Simulation summary

[rSCAN] TiTaSiGe [Pmmm, no. 47]: theoretical bandgap energy = 0.00 eV
[GW (G0W0 from PBE)] HfPtS2Se2 [Pm, no. 6], +6.75% [010]/[100] shear strain: theoretical bandgap energy = 1.01 eV
[PBE] ordered Hf0.4Ti0.6N [C2/m, no. 12], uniaxial strain ε = +2.25% along [001]: theoretical bandgap energy = 0.00 eV
[GFN1-xTB (tight binding)] ordered Hf0.25Ti0.75O2 [C2/m, no. 12], uniaxial strain ε = +0.8% along [001]: theoretical bandgap energy = 1.41 eV
[r2SCAN] Cu2InGaO4 [P2/m]: theoretical bandgap energy = 1.04 eV
[HSE06@PBE] ZrSiO4 [P2, no. 3]: theoretical bandgap energy = 6.72 eV [observed: ZrSiO4 (amorphous): band gap 6.0 eV]
[PBE] AgSi3 [P-6m2]: theoretical bandgap energy = 0.00 eV
[PBE] VBr3, sheet, biaxial in-plane strain ε = +1%: theoretical bandgap energy = 0.00 eV
[PBEsol] tetragonal BaFe2As2 [I4/mmm, no. 139] (remark: doubtful): theoretical bandgap energy = 0.00 eV [observed: BaFe2As2 (phase not stated): band gap 0 eV (a metal, no gap)]
[GLLB-SC] GeSb2SeTe3, sheet, uniaxial strain of +1% parallel to the shortest primitive vector, no Poisson relaxation: theoretical bandgap energy = 0.46 eV
[B3LYP] ordered In0.5Ga0.25Al0.25N [Fmm2, no. 42]: theoretical bandgap energy = 2.32 eV
[LDA] CoNi2Cu [P4mm, no. 99], (001) biaxial strain, ε = -2%: theoretical bandgap energy = 0.00 eV
[optB88-vdW] GeHf2N4 [P21/m, no. 11]: theoretical bandgap energy = 1.59 eV
[HSE06@PBE] BaAl2ZrO6 [R32]: theoretical bandgap energy = 5.00 eV
[HSEsol] Pb4SnS5 [I4/mmm, no. 139], lattice parameters set to Pb4SnSe5 values: theoretical bandgap energy = 0.64 eV [observed: unstrained Pb0.8Sn0.2S (alloy, Pnma): band gap 1.22 eV (295 K, diffuse reflectance)]
[HSE06] YScGaN3 [P3m1], -2% biaxial strain in the (0001) plane: theoretical bandgap energy = 1.83 eV
[SCAN] PbWSe4 [P2/m]: theoretical bandgap energy = 0.00 eV
[revTPSS] Mn4N [Pm-3m, no. 221] (remark: doubtful): theoretical bandgap energy = 0.00 eV
[HSE06@PBE] ordered Cd0.5Zn0.5S [P3m1, no. 156]: theoretical bandgap energy = 2.27 eV
[HSE06] Y4As2Te3 [P-43m, no. 215]: theoretical bandgap energy = 0.59 eV
[revTPSS] ordered PbTi0.5Zr0.5O3 [P4/mmm, no. 123]: theoretical bandgap energy = 2.23 eV
[PBE] Na3H6TaO7 [R3, no. 146], (0001) biaxial strain, ε = +1.6%: theoretical bandgap energy = 4.29 eV
[GLLB-SC] NaAlMo2O8 [P-3m1, no. 164], at 1.5 GPa: theoretical bandgap energy = 6.03 eV [observed: NaAlMo2O8 (monoclinic, C2/c) at ambient pressure: optical gap 4.5 eV (ceramic, diffuse reflectance)]
[SCAN] PbGeCSi [P3m1, no. 156], at 1.5 GPa: theoretical bandgap energy = 0.00 eV
[LDA] MnRuCo2Sn2 [P-3m1, no. 164], lattice parameters set to MnRuCo2Ge2 values: theoretical bandgap energy = 0.00 eV
[HSE06] ordered In0.6Ga0.4P0.4As0.6 [R3m, no. 160], biaxially strained by +1% in the (0001) plane, cell otherwise fixed: theoretical bandgap energy = 0.58 eV
[HSE06@PBE] BiTeI, sheet: theoretical bandgap energy = 2.05 eV
[PBE0@PBE] LuTaO4 [P-4m2], at 4.5 GPa: theoretical bandgap energy = 5.21 eV
[HSE06@PBE] ordered Ge1.5Si1.5N4 [C2, no. 5], (010) biaxial strain, ε = +2%: theoretical bandgap energy = 3.97 eV
[HSE06@PBE] ordered In0.5Al0.5N [P3m1, no. 156]: theoretical bandgap energy = 1.62 eV [observed: In0.5Al0.5N (alloy, wurtzite, P63mc): optical gap 2.56 eV (film, sputtered on sapphire, degenerate n-type 10^20-10^21 cm-3, Burstein-Moss shifted)]
[PBE] Mn2AlGa2 [Cmmm, no. 65]: theoretical bandgap energy = 0.00 eV
[PBE] AlH3 [Pnnm], -1.5% biaxial strain in the (010) plane: theoretical bandgap energy = 3.25 eV [observed: unstrained AlH3 (R-3c): optical gap 3.72 eV (powder, UV-vis diffuse reflectance absorption edge)]